Calculated properties

Q: What does r2SCAN+rVV10 give for cubic ReSTe (space group F$\bar{4}$3m)?
A: The mean atomic volume is 21.3 Å^3/atom.
In experiments on it, the volume is 21.11 Å³/atom (296 K, diffraction).

Task: estimate the DFT (r2SCAN) result for tetragonal Co$_{15}$Ni$_2$Sn (space group P4/mmm).
Answer: mean atomic volume 11.3 Å^3/atom

Task: estimate the r2SCAN+D4 result for the trigonal BClS (0001) surface (space group P$\bar{3}$m1).
Answer: valence band maximum below the vacuum level 6.01 eV

Q: What does DFT (r2SCAN) give for the triclinic F$_6$GeTi (010) surface (space group P$\bar{1}$)?
A: The surface energy σ is 0.08 J m⁻².